{"compound": "beta-brass (CuZn)", "method": "LDA", "mean atomic volume [A^3/atom]": 11.7, "experiment": "volume = 12.77 Å³/atom (diffraction)"}
{"compound": "rhombohedral YIn5AlN7", "space_group": "R3m, #160", "system": "+2% (0001) biaxial strain", "method": "PET-OMAD-S (machine-learned potential)", "mean atomic volume [A^3/atom]": 12.6}
{"compound": "monoclinic ZrW3SSe7", "space_group": "Cm, #8", "method": "rev-vdW-DF2", "mean atomic volume [A^3/atom]": 21.5}
{"compound": "monoclinic La4PdIrSn8", "space_group": "Cm, #8", "method": "PBEsol", "mean atomic volume [A^3/atom]": 26.2}
{"compound": "tetragonal Li2InBS4", "space_group": "I-4, #82", "method": "PET-MAD-S 1.6 (machine-learned potential)", "mean atomic volume [A^3/atom]": 18.9}
{"compound": "monoclinic CaS2", "space_group": "C2/c, #15", "method": "r²SCAN", "mean atomic volume [A^3/atom]": 22.4}
{"compound": "tetragonal CrCuAl", "space_group": "I4mm, #107", "method": "r²SCAN", "remark": "not the ground state; doubtful", "mean atomic volume [A^3/atom]": 12.3}
{"compound": "orthorhombic Pd2AlPb3", "space_group": "Fmm2, #42", "method": "PBEsol", "mean atomic volume [A^3/atom]": 21.2}
{"compound": "tetragonal Zr4N2O5", "space_group": "I4cm, #108", "system": "+1% (110) biaxial strain", "method": "r²SCAN", "mean atomic volume [A^3/atom]": 12.1}
{"compound": "In4Sn4BiSb3", "space_group": "P3m1", "method": "r²SCAN", "mean atomic volume [A^3/atom]": 29.8}
{"compound": "K2NiF4-type Sr2SnO4", "space_group": "I4/mmm, #139", "method": "r²SCAN", "mean atomic volume [A^3/atom]": 14.9}
{"compound": "triclinic C10H6S2", "space_group": "P-1, #2", "method": "rVV10", "mean atomic volume [A^3/atom]": 11.1, "experiment": "volume = 11.80 Å³/atom (298 K, diffraction)"}